Simulation summary

formula; symmetry; case; method; remark; result; experiment
Al2B2N3As; R3m; at 3 GPa; PBE+D3(BJ); -; "lattice parameter a 2.740 angstrom; c-axis length 36.52 angstrom; density 4.040 g/cm^3; average nearest-neighbor distance 1.737 angstrom; smallest first-neighbour distance of arsenic 2.166 angstrom; longest As–X distance (X = first-shell neighbor) 2.166 angstrom"; -
monoclinic ZnGeO₂; Cm, monoclinic; -; vdW-DF-cx; -; ΔHf -1.40 eV per atom; -
monoclinic Fe₅CoNi₄; C2/m, monoclinic; under +4.5% shear between [010] and [001]; DFT (PBE); -; "average nearest-neighbor distance 2.474 angstrom; smallest first-neighbour distance of cobalt 2.477 angstrom; longest Co–X distance (X = first-shell neighbor) 2.607 angstrom"; -
SnSSe; -; sheet; DFT (PBEsol); doubtful; IP 6.31 eV; -
orthorhombic Sr₃Ni₂O₅; Immm, orthorhombic; under biaxial strain of +2.4% in the (100) plane; PET-OMat-S (machine-learned potential); -; "ΔE vs. the undeformed cell 10.88 meV atom⁻¹; half-trace of the in-plane stress tensor (compression negative) 4.913 GPa"; -
monoclinic LiAg₅Ge₂; Pm, monoclinic; -; DFT (PBE); -; electronic density of states near the Fermi level (within about 0.2 eV) 0.271 states/eV per atom; -
trigonal MnCuTe₂; P3̄m1, trigonal; in the MnFeTe₂ lattice; DFT (PBEsol); -; net magnetic moment μ 0.70 μB/atom; -
CoRuSi4; I41/amd; -; DFT (PBEsol); -; "density 5.533 g/cm^3; average nearest-neighbor distance 2.326 angstrom; lattice parameter a 5.543 angstrom; c-axis length 10.64 angstrom; average distance from the Ru site to its 8 nearest neighbors 2.437 angstrom"; -
rhombohedral germanium monotelluride; -; under uniaxial strain of +2.4% in the [0001] direction, other dimensions fixed; DFT (PBEsol); without LO-TO splitting; highest Γ-point phonon frequency 133 cm⁻¹; unstrained GeTe (rhombohedral ferroelectric, R3m): highest zone-centre phonon 127 cm⁻¹ (Raman scattering)
KCaBr2I; Pmma; -; AM05; -; lowest zone-center optical phonon frequency (negative if imaginary) -42.36 cm⁻¹; -
monoclinic Cs₂PbSe₃; C2/m, monoclinic; -; DFT-LDA; doubtful; harmonic mean of the directional hole effective masses 0.419 mₑ; -
CoPd2Ni; P3m1; -; PET-OMat-S (machine-learned potential); without LO-TO splitting; highest Γ-point phonon frequency 281 cm⁻¹; -